First-principles data

## B2 RbI, on the lattice of KI
GW (G0W0@PBE) results
calculated bandgap energy: 5.46 eV
experiment: unstrained RbI (rocksalt, Fm-3m): band gap = 6.1 eV

## Ba3ZrSn2O9 [P4/mmm], +2.4% biaxial strain in the (001) plane
PBE0@PBE results
calculated smallest direct gap: 3.516 eV

## Bi5SbTe6 [P3m1]
optB86b-vdW results
remark: doubtful: the gap is so narrow that the bands may be crossed or inverted
calculated bandgap energy: 0.11 eV

## KSrCO3F [P-6m2], +1.5% uniaxial strain along [0001], other dimensions held
DFT-r2SCAN results
remark: doubtful
harmonic mean of the directional hole effective masses: 1.986 mₑ

## TiPdGe [P4/nmm]
DFT (LDA) results
remark: doubtful: it includes the strain energy of another functional's geometry
ΔHf: -0.48 eV per atom

## FeCoC2 [Pmc2_1]
vdW-DF-cx results
net spin moment: 0.71 μB per atom

## Sc2Sb4Te9, sheet
DFT-PBEsol results
E_vac − E_CBM: 4.22 eV

## In3Bi [Fm-3m], on the lattice of Li3Bi
RPBE results
remark: doubtful
D(E) averaged from about 0.2 eV below to about 0.2 eV above EF: 0.533 states/eV per atom
average electron speed at the Fermi level: 10.88 10⁵ m/s

## Li4ScNbN4 [P2/m]
DFT-PBE results
effective mass of electrons: 0.59 mₑ

## Ag2PbGeSe4 [Ama2]
DFT-PBEsol results
ΔHf: -0.24 eV per atom

## ordered Zn0.25Cd0.75Te [P-43m]
DFT-PBE results
harmonic mean of the directional hole effective masses: 0.152 mₑ

## MgCuO2 [Cm]
SevenNet-l3i5 (machine-learned potential) results
average volume per atom: 11.9 Å^3/atom

## YSc2N3 [Immm], +0.5% uniaxial strain along [100]
SevenNet-l3i5 (machine-learned potential) results
remark: without LO-TO splitting
highest optical phonon frequency at Γ: 551 1/cm

## Tl3I2Br [P-6m2]
PET-OMAD-S (machine-learned potential) results
ΔHf: -0.74 eV per atom

## ScNbO4 [P-4m2], at 4 GPa
PET-OMat-S+D3(BJ) (machine-learned potential) results
average volume per atom: 10.5 Å^3/atom

## wurtzite InN [P63mc], +2.4% biaxial strain in the (0001) plane
DFT-PBEsol results
elastic strain energy: 12.89 meV per atom
mean in-plane stress (negative in compression): 5.592 GPa

## Ruddlesden-Popper Sr2TiO4 [I4/mmm]
DFT-HSE06 results
calculated bandgap energy: 3.43 eV
experiment: band gap = 3.52 eV (powder, 295 K, diffuse reflectance)

## Y2Sc3Al2InN8 [Pmm2]
DFT-PBEsol results
harmonic mean of the directional hole effective masses: 0.421 mₑ

## In2SbBi [P4mm], +2.25% biaxial strain in the (001) plane
PBE+D3(BJ) results
a-axis lattice constant: 5.002 Å
lattice parameter c: 13.83 Å
density: 8.068 g/cc
mean distance to the closest neighbouring atom: 3.090 Å
distance from antimony to the closest atom in its first coordination shell: 3.049 Å
longest Sb–neighbour distance in the first coordination sphere: 3.076 Å

## Pb2ZrTiO6 [P4/mmm]
DFT-PBE results
remark: doubtful
effective mass of electrons: 0.76 mₑ

## cubic ScPb2TaO6
DFT-PBEsol results
average volume per atom: 13.3 Å^3/atom

## MnFeCo3Ni3 [P4mm]
DFT-r2SCAN results
D(E) averaged from about 0.2 eV below to about 0.2 eV above EF: 0.645 states/eV per atom
spin polarisation in the vicinity of the Fermi level: -54.57 %
largest atomic spin magnetic moment: 3.339 μ_B

## LaTe3 [Cmcm], +2% uniaxial strain along [010], other dimensions held
PBE+D3(BJ) results
calculated bandgap energy: 0.00 eV
experiment: unstrained LaTe3 (Cmcm): band gap = 0 eV (a metal, no gap)

## GeSe, sheet
HSE06@PBE results
E_vac − E_CBM: 3.14 eV

## Ti2TaCo3 [Cm], -0.8% uniaxial strain along [001]
EAM (force field) results
average volume per atom: 14.1 Å^3/atom

## K5AgSe3 [P-62m]
PET-OMat-S (machine-learned potential) results
remark: without LO-TO splitting
highest optical phonon frequency at Γ: 160 1/cm

## ordered CaBr1.5Cl0.5 [Pm], -1.2% uniaxial strain along [001]
MACE-MPA-0 (machine-learned potential) results
elastic strain energy: -0.086 meV per atom
uniaxial stress (+ tensile, − compressive): -0.016 GPa

## InGaAlAs3 [P3m1]
WC results
calculated bandgap energy: 0.00 eV

## Sr2NBr [R-3m]
SevenNet-0 (machine-learned potential) results
average volume per atom: 25.1 Å^3/atom
experiment: volume = 24.37 Å³/atom (diffraction)

## CSi2 [Imma]
PET-MAD-S 1.6 (machine-learned potential) results
average volume per atom: 12.3 Å^3/atom

## ordered In0.5Ga0.5S [P-6m2]
PET-OMat-S+D3(BJ) (machine-learned potential) results
elastic constant C44: 9.26 GPa

## Ir
DFT-PBEsol results
D(E) averaged from about 0.2 eV below to about 0.2 eV above EF: 0.964 states/eV per atom
average electron speed at the Fermi level: 7.569 10⁵ m/s
Drude ħω_p (rms average over x, y and z): 10.40 eV
direction-averaged ρλ: 3.751 10⁻¹⁶ Ω m²
experiment: Ir (Fm-3m): product of resistivity and mean free path = 3.8 10⁻¹⁶ Ω m² (film, 295 K, by Fuchs' model, Fuchs-Sondheimer fit of resistivity against thickness)